DFT results

| Crystal | Symmetry | Functional | Remark | Calculated E_gap [eV] | measured |
|---|---|---|---|---|---|
| NbP2 | #12 | DFT-r2SCAN | - | 0.00 | - |
| LiSiBS4 | #82 | DFT-HSE06 | - | 3.99 | - |
| GdScN2 | #166 | DFT-HSE06 | - | 0.25 | - |
| Sr4Be2GeSi3O14 | #8 | G0W0 with spin-orbit coupling | - | 7.70 | - |
| Li2IrSi3 | #194 | DFT-r2SCAN | - | 0.00 | Li2IrSi3 (phase not stated): band gap 0 eV (a metal, no gap) |
| pyrochlore Dy2Sn2O7 | - | DFT-r2SCAN | 4f levels left out | 3.60 | - |
| MgTi2ZnAl4 | #47 | DFT-r2SCAN | - | 0.00 | - |
| AcCrO4 | #14 | r²SCAN+U | - | 0.54 | - |
| LaTcO5 | #9 | DFT-HSE06 | - | 2.51 | - |
| LiAlGe5 | #5 | DFT-HSE06 | - | 0.89 | - |
| BaZn(CO3)2 | R-3c | DFT-HSE06 | - | 5.89 | - |
| ordered GeSe0.5S0.5 | #26 | DFT-HSE06 | - | 1.38 | GeSe0.5S0.5 (alloy, Pnma): band gap 1.38 eV (polarised absorption and photoreflectance) |